According to DFT (PBE), orthorhombic Nb₂AsP in No. 44 (+0.75% uniaxial deformation along [001]) has an average volume per atom of 17.1 Å^3/atom. At the PBE+U level, Rb2FeV2O7 in P-421m shows an average volume per atom of 19.2 Å^3/atom. At the DFT (PBEsol) level, trigonal GaInAsSb in No. 156 shows an average volume per atom of 28.3 Å^3/atom. At the MACE-MPA-0+D3(BJ) (machine-learned potential) level, monoclinic GaAlN₂ in No. 8 (-0.5% uniaxial deformation along [010]) shows an average volume per atom of 10.9 Å^3/atom. According to PBE+D3(BJ), hexagonal Cs₃CuO in No. 194 (+0.5% uniaxial deformation along [11̄00]) has an average volume per atom of 37.4 Å^3/atom. According to SevenNet-l3i5+D3(BJ) (machine-learned potential), t-hafnia has an average volume per atom of 11.0 Å^3/atom. In the lab, HfO2 (P21/c) shows a volume of 11.53 Å³/atom (diffraction). According to DFT (PBEsol), tetragonal Sr₃Hf₃In₂C₂ in No. 115 has an average volume per atom of 22.6 Å^3/atom. At the DFT (PBEsol) level, hexagonal nickel monoboride in No. 194 shows an average volume per atom of 8.3 Å^3/atom. Measurements on NiB (Cmcm) find a volume of 8.02 Å³/atom (diffraction). According to DFT (PBEsol), monoclinic TaNb₂N₃ in No. 8 has an average volume per atom of 10.6 Å^3/atom. According to SevenNet-0 (machine-learned potential), rhombohedral Sb₂TeSe in No. 166 (remark: doubtful: it relaxed to a cell whose proportions differ from the given one's by over 8%) has an average volume per atom of 29.1 Å^3/atom. At the EAM (force field) level, Cu in Fm-3m (+3% biaxial strain in the (110) plane) shows an average volume per atom of 12.5 Å^3/atom. Experiment gives unstrained Cu (Fm-3m) a volume of 11.49 Å³/atom (180 K, diffraction). According to SevenNet-0 (machine-learned potential), tetragonal Al₂PBr in No. 123 has an average volume per atom of 20.1 Å^3/atom. According to rev-vdW-DF2, Ti3Nb in I4/mmm has an average volume per atom of 17.2 Å^3/atom. At the PET-OMat-S (machine-learned potential) level, tetragonal Re₂Al in No. 139 shows an average volume per atom of 14.5 Å^3/atom. At the SevenNet-l3i5 (machine-learned potential) level, orthorhombic HfZrSi₂O₈ in No. 25 shows an average volume per atom of 9.8 Å^3/atom. At the DFT (PBE) level, orthorhombic CaAg in No. 63 (ε_biax = -0.5% in the (001) plane) shows an average volume per atom of 27.2 Å^3/atom. Experimentally, unstrained CaAg (Cmcm) has a volume of 27.22 Å³/atom (diffraction). According to MACE-MPA-0 (machine-learned potential), hexagonal close-packed palladium has an average volume per atom of 15.6 Å^3/atom. Experiment gives Pd (Fm-3m) a volume of 14.75 Å³/atom (diffraction). According to DFT (PBE), hexagonal MgCo₆Ge₃Si₃ in No. 187 (ε_biax = -2.4% in the (0001) plane) has an average volume per atom of 12.1 Å^3/atom. At the DFT (PBE) level, AlB2-type zirconium diboride shows an average volume per atom of 10.3 Å^3/atom. When it is measured, the volume is 10.18 Å³/atom (diffraction). At the SCAN level, AgIn in Pm-3m shows an average volume per atom of 20.5 Å^3/atom. At the DFT-LDA level, In2GaAlSb4 in R3m shows an average volume per atom of 30.9 Å^3/atom. According to PBE+D3(BJ), monoclinic NbSn₃S₄Se₄ in No. 6 has an average volume per atom of 24.0 Å^3/atom. At the r2SCAN meta-GGA level, GaAl2P2As in Imm2 shows an average volume per atom of 21.2 Å^3/atom. According to MACE-MPA-0 (machine-learned potential), monoclinic Bi₂Sb in No. 12 (+2% uniaxial deformation along [001]) has an average volume per atom of 35.5 Å^3/atom.